crystal	symmetry	system	experiment	method	remark	volume [Å³/atom]
GaAlBi2	P3m1	-3% uniaxial strain along [0001]	-	DFT (PBE)	-	32.7
Co3NiGe4	R3	-1.6% biaxial strain in the (0001) plane	-	DFT (PBEsol)	-	11.8
Na3LiZn2S4	Imm2	+2.4% uniaxial strain along [100]	-	DFT (r2SCAN)	-	19.9
PdMg2	Fm-3m	-	-	DFT (PBE)	-	21.1
CdAs2O6	P-31m	-1.5% biaxial strain in the (0001) plane	unstrained CdAs2O6 (P-31m): volume 10.91 Å³/atom (293 K, diffraction)	DFT (LDA)	-	10.8
Mg3SSeTe	P3m1	at 1 GPa	-	DFT (PBE)	-	27.2
HfZrO4	P21	+1.2% biaxial strain in the (001) plane	-	DFT (PBEsol)	-	11.3
Mn2IrCo	C2/m	at 2.5 GPa	-	PET-OMat-S (machine-learned potential)	not the ground state	11.6
zinc-blende SiGe	F-43m	-	-	PET-MAD-S 1.6 (machine-learned potential)	-	21.4
LuGa3O6	Cm	-	-	DFT (PBE)	-	12.1
hexagonal diamond Si	P6_3/mmc	-	Si (Fd-3m): volume 20.02 Å³/atom (300 K, diffraction)	DFT (r2SCAN)	-	20.1
CoNiGeSi	Pmc2_1	-1.5% biaxial strain in the (100) plane	-	DFT (PBE)	-	12.7